With DFT-r2SCAN, we obtain for Zr2TiSnO8 (No. 51) an electron effective mass of 1.09 m_e. Calculations on a nanosheet of In6TeS3Se2 (No. 8) (2 layers) with rev-vdW-DF2 yield an electron effective mass of 0.17 m_e. Calculations on ordered Mg2Si0.5Ge0.5O4 (No. 156) with DFT-r2SCAN yield an electron effective mass of 0.43 m_e. With DFT (LDA), we obtain for ordered MoS1.25Se0.5Te0.25 (No. 6) (remark: doubtful) an electron effective mass of 0.63 m_e. Calculations on InSbSTe2 (No. 6) with vdW-DF yield an electron effective mass of 0.22 m_e. Calculations on HfSnPtS6 (P312) with rVV10 yield an electron effective mass of 0.71 m_e. Calculations on a nanosheet of In2SiS3 (No. 2) (1 layer) with DFT (LDA) yield an electron effective mass of 0.78 m_e. Experimentally, CdSe (F-43m) has an electron mass of 0.119 m_e (film, doped, 10.5 nm, 4.2 K, cyclotron resonance). With DFT-PBEsol, we obtain for sphalerite-type cadmium selenide an electron effective mass of 0.05 m_e. With r2SCAN+D3(BJ), we obtain for a sheet of ZrS2 (R-3m) (3 layers) an electron effective mass of 0.50 m_e. With DFT-r2SCAN, we obtain for a nanosheet of ordered GaSe0.5S0.5 (No. 44) (2 layers) (remark: doubtful) an electron effective mass of 0.37 m_e. With TPSS, we obtain for Ir4P3N5 (No. 1) (remark: doubtful) an electron effective mass of 1.68 m_e. Calculations on Na2CdSiSe3S (No. 8) with HSEsol yield an electron effective mass of 0.22 m_e. Calculations on Fr4HfTe4 (No. 121) with DFT-r2SCAN (remark: doubtful) yield an electron effective mass of 0.99 m_e. With DFT-r2SCAN, we obtain for CdZn2S2Te (No. 156) an electron effective mass of 0.15 m_e. With DFT (LDA), we obtain for MgBePbGeP4 (No. 82) an electron effective mass of 0.32 m_e. Calculations on Tl4ZrTe4 (C2/m) with r2SCAN+rVV10 (remark: doubtful) yield an electron effective mass of 0.49 m_e.